Computed values

formula & space group & method & longitudinal sound velocity [km/s] & transverse speed of sound [km/s] & θ$_{Debye}$ [K] & experiment \\
\hline
rubidium-intercalated graphite (C$_{8}$Rb) & - & r2SCAN+D4 & 9.01 & 5.42 & 360 & Debye temperature 361.9 K (calorimetric, low-temperature calorimetry) \\
spinel Cr$_{2}$FeS$_{4}$ & Fd$\bar{3}$m & optB86b-vdW & 5.84 & 3.12 & 403 & Debye temperature 250 K (cubic spinel, Moessbauer Debye temperature, Moessbauer spectroscopy) \\
trirutile CoO$_{6}$Sb$_{2}$ & - & PBE+U & 6.69 & 3.68 & 526 & - \\
tiemannite (HgSe) & - & SCAN & 2.97 & 1.33 & 143 & Debye temperature 151 K (from elastic constants, 10 MHz pulse-echo elastic constants) \\